{"formula": "orthorhombic As2 Cl1 Mn2 Rb3", "sg": "Cmcm", "xc": "r2SCAN+rVV10", "largest atomic moment [μB]": 4.09, "magnetisation [T]": 0.00, "lead of parallel spins over the best other order [meV per magnetic atom]": -344.6}
{"formula": "tetragonal In2 Sn1 Te4", "sg": "I422", "xc": "r2SCAN+rVV10", "volume [Å³ per atom]": 33.4}
{"formula": "orthorhombic Eu1 Pb3 S4", "sg": "Cmmm", "xc": "r2SCAN+rVV10", "energy of formation [eV per atom]": -1.12}
{"formula": "tetragonal LuHO (lutetium hydride oxide)", "sg": "P4_2/mmc", "xc": "DFT-HSE06", "calculated least direct gap [eV]": 4.53}
{"formula": "Cs3TlV2O6F2", "sg": "P-3m1", "xc": "r2SCAN+rVV10", "energy of formation [eV per atom]": -2.53}
{"formula": "orthorhombic Be1 Lu1 Si2 Yb1", "sg": "Cmmm", "xc": "DFT-r2SCAN", "volume [Å³ per atom]": 18.3}
{"formula": "hexagonal SrTe (strontium monotelluride)", "sg": "P6_3/mmc", "xc": "DFT-PBE", "volume [Å³ per atom]": 38.2}
{"formula": "monoclinic Cr3 F7", "sg": "P2/c", "xc": "r2SCAN+U", "volume [Å³ per atom]": 13.7}
{"formula": "cubic Co4 Mn1 Sc1", "sg": "F-43m", "xc": "DFT-r2SCAN", "largest atomic moment [μB]": 3.84, "magnetisation [T]": 1.48, "size of the spin polarisation at Fermi level [%]": 77, "lead of parallel spins over the best other order [meV per magnetic atom]": 121}
{"formula": "triclinic In2 O6 Rb1 Sb1", "sg": "P1", "xc": "DFT-r2SCAN", "volume [Å³ per atom]": 18.2}
{"formula": "rhombohedral Li1 O6 Os1 W1", "sg": "R3", "xc": "DFT-r2SCAN", "density [g/cm³]": 7.91, "energy above competing phases [meV/atom]": 48, "cohesive energy [eV/atom]": 5.69, "states at Fermi level [per eV per atom]": 0.15}
{"formula": "cubic Fe3 Mn8 Ni5", "sg": "Pm-3m", "xc": "DFT-r2SCAN", "net moment [μB per atom]": 2.12}
{"formula": "cubic Cs2 Pb2 S3", "sg": "I2_13", "xc": "r2SCAN+rVV10", "density [g/cm³]": 4.52, "energy above competing phases [meV/atom]": 45, "cohesive energy [eV/atom]": 3.35}
{"formula": "NpTe2", "sg": "P4/nmm", "xc": "r2SCAN+rVV10", "bulk modulus [GPa]": 59}
{"formula": "hexagonal B1 Rh3 Sc1", "sg": "P6_3/mmc", "experimental value": "B1 Rh3 Sc1 (Pm-3m): volume = 13.56 Å³/atom (diffraction)", "xc": "DFT-r2SCAN", "volume [Å³ per atom]": 13.6}
{"formula": "tetragonal Cl2 F4 Se1 Tl2", "sg": "I4/mmm", "xc": "r2SCAN+rVV10", "net moment [μB per atom]": 0.00}